First-principles data

W4Se7Te (Cm)
functional: GFN1-xTB (tight binding)
mean atomic volume: 18.9 Å³/atom

MnP4 (I4/mmm), started as Immm
functional: PET-OMat-S (machine-learned potential)
remark: not the ground state
mean atomic volume: 15.0 Å³/atom
lab value: MnP4 (P-1): volume = 14.60 Å³/atom (diffraction)

InGaAl2N4 (Pm)
functional: GGA-PBE
mean atomic volume: 12.2 Å³/atom

Ru4IrCu3Al6 (Amm2), +1% biaxial strain in the (001) plane
functional: PET-MAD-S 1.6 (machine-learned potential)
mean atomic volume: 13.3 Å³/atom

Ag2PdO2 (Immm), at 2 GPa
functional: PET-OMat-S (machine-learned potential)
mean atomic volume: 13.9 Å³/atom
lab value: Ag2PdO2 (Immm) at ambient pressure: volume = 13.56 Å³/atom (diffraction)

Cd4As2S (P3m1)
functional: GGA-PBEsol
mean atomic volume: 28.5 Å³/atom

chalcopyrite CuGaTe2, biaxial ε∥ = -1.6%, (001) plane
functional: r²SCAN+D3(BJ)-ATM
mean atomic volume: 26.5 Å³/atom

Ta2NbN3 (Imm2), -0.75% strain applied along the [010] axis
functional: PET-MAD-S 1.6 (machine-learned potential)
mean atomic volume: 10.7 Å³/atom

Th2BiN2 (I4/mmm), at 2 GPa
functional: GGA-PBEsol
mean atomic volume: 22.0 Å³/atom
lab value: Th2BiN2 (I4/mmm) at ambient pressure: volume = 22.62 Å³/atom (diffraction)

MoSSe (P-6m2), -2.4% uniaxial strain along [1-100]
functional: PBE+D3(BJ)
mean atomic volume: 18.2 Å³/atom

SnGe (F-43m)
functional: GGA-PBEsol
mean atomic volume: 30.2 Å³/atom

Si5Ge3 (P-43m), biaxial ε∥ = -2.4%, (111) plane
functional: GGA-PBE
mean atomic volume: 20.7 Å³/atom